At the r2SCAN meta-GGA level, tetragonal Ti2Re2Rh2AlSi2 [I4/mmm] shows a crystallographic density Dx of 10.03 g/cm^3, an energy relative to the most stable decomposition products of 81 meV atom⁻¹, a cohesive energy of 6.15 eV atom⁻¹ and a total DOS at the Fermi energy of 0.34 per eV per atom.
According to HSE06+D3, chalcopyrite AgGaS2 [I-42d] has a computed band gap of 2.36 eV. In the lab, it shows a band gap of 2.58 eV.
At the r2SCAN meta-GGA level, the (102) surface of MnFe [Pmma] shows a surface energy σ of 1.98 J m⁻².
At the r2SCAN meta-GGA level, orthorhombic La6Ni10Br [Cmmm] shows a maximum local magnetic moment of 0.43 μ_B, a net magnetization of 0.00 T, a Fermi-level spin polarization magnitude of 0.00 % and an energy change from FM to the most stable non-FM ordering of -5 meV per magnetic atom.
At the r2SCAN meta-GGA level, monoclinic Sc4V6C9 [Cm] shows a ΔEf of -0.58 eV atom⁻¹.
According to DFT (PBEsol), orthorhombic Pt3Bi2Sb [Cmcm] has a magnetic moment of 0.00 Bohr magnetons per atom.
According to r2SCAN meta-GGA, cubic Ca6In2O [Fm-3m] has a B0 of 37 GPa.
At the r2SCAN+D4 level, triclinic (As4S6)(S8)3 [P1] shows a shear modulus of elasticity of 3 GPa and a modulus of elasticity of 9 GPa.
At the r2SCAN+rVV10 level, rhombohedral Ca3MgCdSb2Te2 [R3m] shows a mean atomic volume of 30.0 Å³/atom.
At the r2SCAN meta-GGA level, full-Heusler Pd2MnGe shows a maximum local magnetic moment of 4.11 μ_B, a net magnetization of 0.85 T, a Fermi-level spin polarization magnitude of 6 % and an energy change from FM to the most stable non-FM ordering of 32 meV per magnetic atom. Measurements on it find a saturation moment per atom of 0.8 μB.
According to HSE06 hybrid DFT, monoclinic manganese metagermanate has a maximum local magnetic moment of 4.24 μ_B, a net magnetization of 0.00 T and an energy change from FM to the most stable non-FM ordering of -21 meV per magnetic atom. Experiment gives it an ordered moment of 4.29 μB (for Mn, 4 K, neutron powder diffraction).
At the r2SCAN meta-GGA level, Gd2MnN3 [Immm] shows a shear modulus of elasticity of 110 GPa and a modulus of elasticity of 272 GPa.
At the HSE06 hybrid DFT level, SrBeF4 [P21/c] shows a computed band gap of 10.05 eV.
According to r2SCAN meta-GGA, tetragonal LaNiPdP2 [P4/nmm] has a mean atomic volume of 16.6 Å³/atom.
At the r2SCAN meta-GGA level, tetragonal CaYSbTe [P4/mmm] shows a ΔEf of -1.61 eV atom⁻¹.
According to DFT-LDA, trigonal La6Rh5 [P-31m] has a crystallographic density Dx of 8.09 g/cm^3, an energy relative to the most stable decomposition products of 11 meV atom⁻¹ and a total DOS at the Fermi energy of 0.43 per eV per atom.
According to r2SCAN+rVV10, tetragonal Al2SnS4 [P4_32_12] has a mean atomic volume of 23.1 Å³/atom.
According to r2SCAN meta-GGA, Ac2GaAlO6 [P4/mmm] has a mean atomic volume of 11.9 Å³/atom.
According to r2SCAN meta-GGA, the (001) triclinic SrLa3Cr2Ru2O12 surface [P1] has a surface energy σ of 1.38 J m⁻².
At the r2SCAN meta-GGA level, triclinic KMo4Se2S6 [P-1] shows a B0 of 37 GPa.
At the DD-r2SCANH with spin-orbit coupling level, CsK2VSe4 [Pnma] shows an excess of the smallest direct bandgap over the fundamental bandgap at the DD-r2SCANH level of 0.00 eV.
According to r2SCAN meta-GGA, Zr3AlC2 MAX phase [P63/mmc] has a crystallographic density Dx of 5.61 g/cm^3, an energy relative to the most stable decomposition products of 18 meV atom⁻¹, a cohesive energy of 6.84 eV atom⁻¹ and a total DOS at the Fermi energy of 0.26 per eV per atom. In the lab, it shows a density of 5.77 g/cm³ (theoretical density from lattice parameters).
According to r2SCAN+U, triclinic Cu3TiO4 [P-1] has a crystallographic density Dx of 5.45 g/cm^3 and an energy relative to the most stable decomposition products of 45 meV atom⁻¹.
At the r2SCAN meta-GGA level, monoclinic Bi3AsO6 [P2_1/m] shows a magnetic moment of 0.00 Bohr magnetons per atom.